Simulation summary

Calculations on A15 Ti$_{3}$Pt ((111) plane strained biaxially by -1%) with HSEsol+SOC yield a volume per atom of 15.2 Å^3/atom. Experimentally, unstrained Ti3Pt (Pm-3n) has a volume of 15.91 Å³/atom (diffraction). With r2SCAN+SOC, we obtain for rhombohedral Li$_{2}$TlAsI$_{6}$ (space group R$\bar{3}$) a volume per atom of 37.9 Å^3/atom.